Calculated properties

tetragonal CdCoF4 (space group P4/mmm) was studied in LDA+U, where its largest on-site spin moment equals 2.777 μ_B.
Within PBEsol, monoclinic CoMnO8W2 (space group P2) (-2.25% strain along the [001] axis, no transverse cell relaxation) is found to have an average nearest-neighbor distance ⟨dNN⟩ of 1.885 Å, a shortest bond length from O to its first coordination sphere of 1.814 Å and a maximum first-shell O–neighbour separation r_max of 2.111 Å.
Within PBEsol, rhombohedral ordered Hf0.4Zr0.4Ti0.2Se2 (space group R-3m) is found to have a density of states within about 0.4 eV of the Fermi energy of 0.420 states/eV per atom.
Within r2SCAN, tetragonal N2PbTi (space group P4/nmm) (-3.6% biaxial strain parallel to (100), zero out-of-plane strain) is found to have a strain energy per atom of 39.11 meV/atom and an average in-plane normal stress (+ tensile, − compressive) of -12.71 GPa.
Within rev-vdW-DF2, 2H-MoTe2 (space group P63/mmc) (-0.75% biaxial strain in the (0001) plane) is found to have a volume of 25 Å³ per atom. Measurements on unstrained MoTe2 (P63/mmc) find a volume of 24.96 Å³/atom (diffraction).
A sheet of Bi4S3Te3 was studied in PBEsol, where its calculated min. direct gap equals 1.216 eV.
Within RPBE+D3, trigonal ordered SnSSe0.5Te0.5 (space group P3m1) is found to have a density of states within about 0.2 eV of the Fermi energy of 0.236 states/eV per atom.
Within PBEsol, trigonal ordered PbGe0.5Sn0.5 (space group P3m1) is found to have a density of states within about 0.2 eV of the Fermi energy of 0.258 states/eV per atom and an average band velocity magnitude at EF of 4.292 10⁵ m/s.
Within PBE, γ-CuTi is found to have a density of states within about 0.2 eV of the Fermi energy of 0.599 states/eV per atom and an average band velocity magnitude at EF of 3.938 10⁵ m/s.
L10 NiFe (space group P4/mmm) (started as Cmmm) was studied in MACE-MPA-0 (machine-learned potential), where its volume equals 11 Å³ per atom. In the lab, it shows a volume of 11.49 Å³/atom (diffraction).
B4AlNAs4 (space group R3m) was studied in SevenNet-0 (machine-learned potential), where its wavenumber of the lowest-lying optical phonon at the Brillouin zone centre (negative if imaginary) equals 66.17 1/cm.
monoclinic CdF9Fe2Na (space group C2/c) was studied in r2SCAN, where its largest on-site spin moment equals 4.270 μ_B.
Within PBE, TiWN (space group Cmmm) is found to have a volumetric mass density of 10.99 g/cc, an average nearest-neighbor distance ⟨dNN⟩ of 2.028 Å, an a of 6.976 Å, a b lattice parameter of 7.206 Å, a c lattice constant of 2.953 Å and a mean bond length between the W site and its 3 nearest neighbours of 2.114 Å.
1T-PtTe2 (pressurized to 3 GPa) was studied in r²SCAN+rVV10, where its density of states within about 0.2 eV of the Fermi energy equals 0.385 states/eV per atom.
A 2D form of ordered HfSnS1.5Se2.5 was studied in PBE (remark: doubtful), where its E_vac − E_VBM equals 5.9 eV.
alpha2-AlTi3 ((0001) in-plane biaxial strain of -2.25%) was studied in PBEsol, where its volume equals 16 Å³ per atom. Measurements on unstrained AlTi3 (P63/mmc) find a volume of 16.72 Å³/atom (300 K, diffraction).
rhombohedral Ag2Ge2O3 (space group R-3m) was studied in PBEsol (remark: without LO-TO splitting), where its highest optical phonon frequency at Γ equals 642 1/cm.
orthorhombic AlAs3Ga2 (space group Imm2) ((001) in-plane biaxial strain of +4.5%) was studied in PBEsol (remark: doubtful: the gap is so narrow that the bands may be inverted), where its conduction-band effective mass equals 0.03 m0.
Within PBE, AlSb ((001) in-plane biaxial strain of +2%) (remark: doubtful) is found to have a conduction-band effective mass of 0.31 m0. As measured, unstrained AlSb (F-43m) has an electron mass of 0.3 m_e (approximate).
orthorhombic Br6Cs2PbZn (space group Pmm2) was studied in SevenNet-l3i5 (machine-learned potential), where its heat of formation equals -1.4 eV/atom.
Within PBE, rhombohedral ordered NaTa0.5Nb0.5O3 (space group R-3) (-2% [0001] uniaxial strain) (remark: doubtful) is found to have a conduction-band effective mass of 0.49 m0.
InGa2AlO6 (space group Cm) (+2% biaxial strain in the (010) plane) was studied in PBE, where its strain energy per atom equals 7.688 meV/atom and its average in-plane normal stress (+ tensile, − compressive) equals 5.439 GPa.
Within PBEsol, orthorhombic Ag2O2Pd (space group Immm) (under +2.25% shear between [010] and [001]) is found to have an average nearest-neighbor distance ⟨dNN⟩ of 2.125 Å, a shortest bond length from Ag to its first coordination sphere of 2.246 Å and a maximum first-shell Ag–neighbour separation r_max of 2.254 Å.
In3Al2As5 (space group Cm) (+3% biaxial strain in the (100) plane, other dimensions held) was studied in PBE, where its average nearest-neighbor distance ⟨dNN⟩ equals 2.600 Å, its shortest bond length from As to its first coordination sphere equals 2.529 Å and its maximum first-shell As–neighbour separation r_max equals 2.753 Å.